First-principles data

According to HSE, ZnMgPI (P3m1) has a theoretical band gap of 1.73 eV.
At the HSE level, Hf2S3Se (P3m1) (+1.5% biaxial strain in the (0001) plane) shows a theoretical band gap of 1.47 eV.
At the GW (G₀W₀@PBE) level, ScGaN2 (R-3m) shows a theoretical band gap of 2.64 eV.
According to AM05, lonsdaleite germanium (at p = 1.5 GPa) has a theoretical band gap of 0.00 eV.
According to HSE06@PBE, AgRbO (I4/mmm) (lattice fixed to that of CsAgO) has a theoretical band gap of 2.83 eV.
According to GGA-PBE, LaAlO3 (I4/mcm) (+2% uniaxial strain along [001]) has a theoretical band gap of 3.30 eV. In the lab, unstrained LaAlO3 (R-3c) shows a band gap of 5.6 eV (single crystal, optical measurement).
At the HSE06@PBE level, YGaLuN3 (Imm2) (at p = 6 GPa) shows a theoretical band gap of 2.24 eV.
According to HSE06@PBE, Ga7AlAs8 (P3m1) has a theoretical band gap of 1.31 eV.
At the r2SCAN+rVV10 level, Sn2CoFe (P6/mmm) shows a theoretical band gap of 0.00 eV.
According to HSE06@PBE, a sheet of GaIn4AlS6 (lattice fixed to that of AlIn4GaSe6) has a theoretical band gap of 1.76 eV.
According to GGA-PBE, Mo2SeTe3 (P3m1) (+1% (0001) biaxial strain) has a theoretical band gap of 0.47 eV.
At the LDA level, MoW3S3Se5 (P3m1) shows a theoretical band gap of 0.34 eV.
At the rev-vdW-DF2 level, Al2Ga4N3As3 (P3m1) (-3% (0001) biaxial strain) shows a theoretical band gap of 0.00 eV.
According to PBEsol+D3(BJ), InBP2 (R3m) has a theoretical band gap of 0.00 eV.
At the PBE+SOC level, Pt (Im-3m) shows a theoretical band gap of 0.00 eV. When Pt (Fm-3m) is measured, the band gap is 0 eV (a metal, no gap).
According to HSE06@PBE, rutile HfO2 (P42/mnm) (+1.5% biaxial strain in the (001) plane) has a theoretical band gap of 5.60 eV. Experiment gives unstrained HfO2 (amorphous) a band gap of 5.7 eV (electron energy loss spectroscopy).